Within PET-OMat-S (machine-learned potential), a two-dimensional (2D) nanosheet of Sb2S3 (+1.6% in-plane biaxial strain) is found to have a strain energy Es of 2.259 meV/atom and an avg. in-plane σ2D (tension > 0) of 0.602 N/m. orthorhombic Th2CeO6 (#71) (uniaxial strain ε = +1.6% along [001]) was studied in PBEsol, where its computed energy gap equals 1.9 eV. Within r2SCAN, Ti2Pt2SiGe (P-4m2) (-2.4% uniaxial strain along [100]) is found to have a strain energy Es of 6.139 meV/atom and a uniaxial normal stress (compression negative) of -4.665 GPa. monoclinic Hf3Co2Cu2Sn4 (#12) was studied in PBE, where its volume equals 18 Å³/atom. Li14MnFeO9 (P1) was studied in r2SCAN, where its magnetization M equals 0.4 μ_B/atom. Within LDA, GeSi7 (Amm2) is found to have a volume of 20 Å³/atom. rhombohedral ZnSnN2 (#166) (in the ZnGeN2 lattice) was studied in MACE-MPA-0 (machine-learned potential), where its Hill-averaged shear modulus GH equals 109.8 GPa, its isotropic Young's modulus in the Voigt–Reuss–Hill (VRH) scheme equals 296.0 GPa, its single-crystal elastic constant C11 equals 531.4 GPa, its single-crystal elastic constant C12 equals 267.8 GPa, its single-crystal elastic constant C13 equals 206.3 GPa and its single-crystal elastic constant C33 equals 493.3 GPa. rhombohedral InBP2 (#160) was studied in LDA, where its volume equals 18 Å³/atom. AuCuSn2 (P-3m1) (+1.5% biaxial strain in the (10-10) plane) was studied in PET-MAD-S 1.6 (machine-learned potential), where its volume equals 21 Å³/atom. tetragonal TiSe2 (#137) (in the ZrSe2 lattice) was studied in LDA (remark: doubtful), where its DOS near EF (about ±0.2 eV) equals 0.336 states/eV per atom. Within GFN1-xTB (tight binding), rock salt AgBr (#225) is found to have a hole conductivity effective mass (directional harmonic mean) of 0.695 mₑ, a Hill-averaged shear modulus GH of 10.83 GPa, an isotropic Young's modulus in the Voigt–Reuss–Hill (VRH) scheme of 30.49 GPa, a single-crystal elastic constant C11 of 85.38 GPa and a single-crystal elastic constant C12 of 39.50 GPa. Experiment gives it a hole mass of 1.71 m_e (single crystal, polaron mass; one of two values from band anisotropy, cyclotron resonance), a shear modulus of 8.8 GPa, a Young's modulus of 24.7 GPa, a C11 of 56.1 GPa (300 K) and a C12 of 33 GPa (rock-salt, single crystal, 300 K). tetragonal ThAu2Al2 (#129) (biaxially strained by +0.75% in the (110) plane) was studied in PET-OMat-S (machine-learned potential), where its strain energy Es equals 1.195 meV/atom and its mean in-plane stress σ∥ (positive = tensile) equals 1.252 GPa. orthorhombic W3Re (#71) (uniaxial strain ε = +3% along [001]) was studied in PBEsol, where its lowest zone-center optical phonon frequency (negative if imaginary) equals 100.0 cm^-1. orthorhombic SnPbO2 (#36) was studied in r2SCAN, where its me* equals 0.29 mₑ. Within r2SCAN, a sheet of SnSTe (remark: doubtful) is found to have a WF of 5.7 eV. A two-dimensional (2D) nanosheet of GeSe was studied in MS2, where its computed direct band gap equals 1.205 eV.